Within hybrid DFT (HSE06), ZrSe2 [No. 137] is found to have a calculated band gap of 1.2 eV. In experiments on ZrSe2 (1T, P-3m1), the band gap is 1.2 eV.